Task: estimate the PBEsol, of the electrons alone, at long wavelengths result for ZrMgAc2O6 (P2_1/c, monoclinic).
Answer: RI 2.193 and n_max − n_min 0.022

Task: estimate the r²SCAN+rVV10 result for TlBaP (P6_3/mmc, hexagonal).
Answer: volume per atom 29.8 A^3/atom

Q: What does r²SCAN give for RhMnGe (Pnma, orthorhombic)?
A: The density ρ is 8.57 g/cc, the energy relative to the most stable decomposition products is 23 meV/atom, the cohesive energy is 4.69 eV/atom and the electronic DOS g(EF) is 0.26 per eV per atom.

Task: estimate the r²SCAN result for Na4Cd3ZnF12 (R3).
Answer: formation energy from the elements -2.68 eV/atom

Q: What does r²SCAN, of the electrons alone, at long wavelengths give for Al2NaKTe4 (P4/mcc, tetragonal)?
A: The n_max − n_min is 0.291 and the RI is 2.481.

In the lab, NaI (Fm-3m) shows a formation enthalpy of -287.7 kJ/mol (compiled standard enthalpy).
Task: estimate the r²SCAN+rVV10 result for rock-salt NaI.
Answer: formation energy from the elements -1.47 eV/atom

Task: estimate the r²SCAN+rVV10 result for Mg(BF4)F (Cmc21) (remark: without LO-TO splitting).
Answer: top zone-centre optical mode 1081 cm-1

Task: estimate the GGA-PBEsol result for Cu2AgS2 (P-42_1m, tetragonal).
Answer: density ρ 6.12 g/cc and electronic DOS g(EF) 0.93 per eV per atom

Q: What does r²SCAN give for Be2Cr Laves phase?
A: The maximum zone-center phonon frequency without the nonanalytic correction is 797 cm-1, the lowest optical phonon frequency is 215 cm-1 and the rms vibrational wavenumber is 476 cm-1.

Task: estimate the r²SCAN result for ordered Mg0.8Zn0.2O (I4/mmm, tetragonal) (remark: or more).
Answer: maximum eigenvalue of the hole effective-mass tensor 50 m_0

Q: What does GGA-PBEsol give for Co2SrGeSi (I4mm, tetragonal)?
A: The electron-phonon resistivity at room temperature along the direction of highest conductivity is 12.72 micro-ohm cm, the ρ_max/ρ_min over crystal directions is 1.68, the resistivity due to phonon scattering at 77 K, calculated with Ziman's formula is 2.67 micro-ohm cm, the temperature coefficient of the phonon-limited resistivity at room temperature is 0.37 % per K, the τ_Drude(300 K) is 22.0 fs and the plasma frequency (PBEsol) is 3.58 eV.

Q: What does r²SCAN+rVV10 give for Nd5Li16S4Cl23 (F-43m, cubic) (remark: 4f moments left out)?
A: The net magnetic moment μ is 0.00 μ_B/atom.

Task: estimate the HSE06 result for Ga3InAsP3 (Pmm2, orthorhombic).
Answer: calculated E_gap 1.65 eV

Q: What does r²SCAN give for TlCdK (Imma, orthorhombic)?
A: The volume per atom is 31.3 A^3/atom.

Task: estimate the r²SCAN result for AuTa2N (P-6m2, hexagonal).
Answer: formation energy from the elements -0.64 eV/atom

Task: estimate the r²SCAN+rVV10 result for Pb2Pt3Se2 (Cmcm, orthorhombic).
Answer: density ρ 12.19 g/cc, energy relative to the most stable decomposition products -3 meV/atom, cohesive energy 4.68 eV/atom and electronic DOS g(EF) 0.20 per eV per atom

Q: What does r²SCAN give for fergusonite NbHoO4?
A: The density ρ is 7.35 g/cc and the energy relative to the most stable decomposition products is -117 meV/atom.

Task: estimate the GGA-PBEsol result for Th2Sb2AsS (P4mm).
Answer: formation energy from the elements -1.24 eV/atom

Task: estimate the r²SCAN+rVV10 result for K2ZnSe2O6 (R-3m, rhombohedral).
Answer: formation energy from the elements -1.49 eV/atom

Task: estimate the r²SCAN result for Ba8CaTe3O18 (C2/c).
Answer: density ρ 6.28 g/cc, energy relative to the most stable decomposition products 8 meV/atom and cohesive energy 5.08 eV/atom

Q: What does r²SCAN give for Ru6Th2C5 (P4/mbm, tetragonal)?
A: The net magnetic moment μ is 0.00 μ_B/atom.

Task: estimate the r²SCAN+rVV10 result for ZnNaPS4 (I-4, tetragonal).
Answer: density ρ 2.51 g/cc and cohesive energy 3.41 eV/atom

Q: What does HSE06 give for Cs2AgScCl6 (Fm-3m)?
A: The calculated Eg^dir is 4.92 eV.

Task: estimate the r²SCAN result for ZnOHCl (Pmn2_1, orthorhombic).
Answer: density ρ 3.75 g/cc, energy relative to the most stable decomposition products 47 meV/atom and cohesive energy 3.27 eV/atom

Task: estimate the r²SCAN+rVV10 result for Ca3PbN (Pnma).
Answer: current spin polarization (I_maj − I_min)/(I_maj + I_min) 0.0 %, Fermi velocity (RMS average) 9.00 10⁵ m/s, smallest principal value of the plasma frequency tensor 0.28 eV, resistivity–mean free path product 60.1 10⁻¹⁶ Ω m², resistivity–mean free path product along the most favorable axis 20.8 10⁻¹⁶ Ω m² and largest principal value of ωp 5.23 eV

Task: estimate the a calculation of effective masses (r²SCAN on HSE06's structure, without spin-orbit coupling) result for Ag3K3As2 (R-3m, rhombohedral).
Answer: average effective mass of holes 1.06 m_0, electron DOS mass 0.53 m_0, minimum directional electron effective mass 0.24 m_0, heaviest principal electron mass 2.29 m_0, interband spacing to the next-higher band at the electron band edge 1.00 eV and density of states effective mass of holes mdh 1.76 m_0

Task: estimate the r²SCAN+D4 result for TiGeTe6 (C2/m, monoclinic).
Answer: electron DOS mass 0.60 m_0, minimum energy separation to the next conduction band for states near the CBM 0.26 eV, minimum directional electron effective mass 0.20 m_0, heaviest principal electron mass 1.16 m_0, interband spacing to the next-higher band at the electron band edge 0.48 eV and density of states effective mass of holes mdh 1.58 m_0

Q: What does r²SCAN give for SnSr3S4 (Pm-3m, cubic)?
A: The volume per atom is 26.9 A^3/atom.

Q: What does r²SCAN give for NaNb3O4 (P-4m2) (remark: the magnetic order is undecided)?
A: The net magnetic moment μ is 0.00 μ_B/atom.

Task: estimate the HSE06 result for KBaPS4 (Pnma).
Answer: calculated E_gap 3.29 eV

Task: estimate the r²SCAN+D4 result for ScCuCl4 (Cmcm, orthorhombic).
Answer: volume per atom 22.3 A^3/atom

Q: What does r²SCAN give for HfCaO3 (R3c, rhombohedral)?
A: The volume per atom is 13.0 A^3/atom.